Computed values

r²SCAN+U gives Cs4Co4O9 [P1] a volume of 20.9 Å3/atom.
DFT-PBE gives Rh₂VSn [Fm3̄m, #225] a volume of 15.7 Å3/atom. Experiment gives it a volume of 14.84 Å³/atom (diffraction).